Computed values

Formula; Symmetry; Theory; Remark; Magnetic moment [μB per atom]; lab value
tetragonal Li2AgAlAs2; I-42d; r2SCAN+rVV10; -; 0.0; -
rhombohedral Rh7Au5Be10; R-3m; r2SCAN; -; 0.0; -
hexagonal Ni6GeP2; P-62c; LDA; -; 0.0; -
alpha-cobalt(II) metavanadate; -; r2SCAN+U; -; 0.0; saturation moment per atom 0.5 μB (powder, in a saturating field, 2 K, SQUID-VSM)
monoclinic SrEr2Te4; P2/m; r2SCAN+rVV10; 4f moments left out; 0.0; -
MgVS2; R-3m; r2SCAN+rVV10; -; 0.0; -
hexagonal Mg2Sn3O8; P63mc; HSE06; -; 0.0; -
monoclinic Nd2GeO5; P21/c; r2SCAN; 4f moments left out; 0.0; -